First-principles data

Formula, Symmetry, System, Functional, Remark, Highest optical phonon frequency at Γ [1/cm], measured
Mg2HgZn2Te5, R3m, -, HSE06 hybrid DFT, without LO-TO splitting, 283, -
AuGaSnS4, "I-4, tetragonal", -, DFT (PBEsol), without LO-TO splitting, 346, -
K2Pb2S3, "C2/m, monoclinic", -, HSE06 hybrid DFT, without LO-TO splitting, 259, -
mercury(II) cyanamide (HgCN2), "P2_1/c, monoclinic", "+3% biaxial strain in (010), no Poisson relaxation", r²SCAN+rVV10, without LO-TO splitting, 2107, -
Cs2KRhCl6, "Fm-3m, cubic", -, DFT (PBEsol), without LO-TO splitting, 328, -
Ti3S2Se3Te, P3m1, -, rVV10, without LO-TO splitting, 332, -
NaY2AgSe4, "P2/m, monoclinic", under 3 GPa, DFT (PBEsol), without LO-TO splitting, 227, -
niobium arsenide (NbAs), "I4_1md, tetragonal", "+2.4% biaxial strain in (100), no Poisson relaxation", SOGGA11, without LO-TO splitting, 240, "NbAs (I41md): highest zone-centre phonon 268 cm⁻¹ (at room temperature, by Raman spectroscopy, on a single crystal)"
BaBiPO6, "P312, trigonal", -, r²SCAN+D3(BJ), without LO-TO splitting, 718, -
YLuV2Se8, I-4, +1.5% biaxial strain in the (001) plane, r2SCAN meta-GGA, without LO-TO splitting, 337, -
BaCu2Sb2, "P4/nmm, tetragonal", -, DFT (PBEsol), without LO-TO splitting, 179, -
TiIrAl3, P3m1, -, DFT (PBEsol), without LO-TO splitting, 404, -